Simulation summary

MgW (space group Cmmm), (100) surface, 10.1 Å film; PBE; calculated energy band gap 0.00 eV
ordered PbS<sub>0.5</sub>Se<sub>0.5</sub> (space group R-3m), (11-20) surface plane, film 4.2 angstroms in thickness; r2SCAN; calculated energy band gap 1.95 eV; vs experiment: bulk PbS0.5Se0.5 (alloy, Fm-3m): band gap 0.33 eV (300 K)
scheelite ThGeO<sub>4</sub>; HSE06; calculated energy band gap 6.12 eV
Si<sub>2</sub>GeN<sub>4</sub> (space group P2<sub>1</sub>/m), (010) surface plane, film 5.9 angstroms in thickness; HSE06; calculated energy band gap 2.94 eV